orthorhombic carbon dioxide (Pbcn, orthorhombic) / HSE06+D3 / V/N 15.5 A^3/atom; vs observed: CO2 (Pa-3): volume 14.82 Å³/atom (150 K, diffraction)
CaLu2O4 (Fd-3m) / SCAN / V/N 14.9 A^3/atom; vs observed: CaLu2O4 (Pnma): volume 13.29 Å³/atom (diffraction)
rhombohedral Ag<sub>3</sub>Pt<sub>5</sub> (R-3m, rhombohedral) / TM / V/N 15.5 A^3/atom
rhombohedral HgCsN<sub>3</sub>O<sub>6</sub> (R3, rhombohedral), biaxial ε<sub>∥</sub> = -1.5%, (0001) plane / GGA-PBEsol / V/N 15.3 A^3/atom
FeAlGe (I4mm) / SCAN / V/N 12.9 A^3/atom
tetragonal ZrCaLi<sub>2</sub>As<sub>4</sub> (P4mm, tetragonal) / r2SCAN meta-GGA / V/N 19.1 A^3/atom
monoclinic Ge<sub>2</sub>H<sub>7</sub>NS (Cc, monoclinic) / r2SCAN+rVV10 / V/N 12.6 A^3/atom
triclinic Ga<sub>2</sub>Cu<sub>2</sub>STe<sub>3</sub> (P1, triclinic), P1 ordering, 50% unlike pairs / GGA-PBEsol / V/N 24.5 A^3/atom
tetragonal ordered PbS<sub>0.25</sub>Se<sub>0.75</sub> (P4/mmm, tetragonal) / PET-OMAD-S (machine-learned potential) / V/N 27.8 A^3/atom
Nb2RuIrO8 (Imm2), +0.5% biaxial strain in the (001) plane / DFT-LDA / V/N 10.9 A^3/atom
stannite Cu2CdSnS4 (I-42m) / SevenNet-0 (machine-learned potential) / V/N 21.8 A^3/atom
monoclinic Cu<sub>2</sub>ZrK<sub>2</sub>S<sub>4</sub> (C2/m, monoclinic) / GGA-PBEsol / V/N 20.1 A^3/atom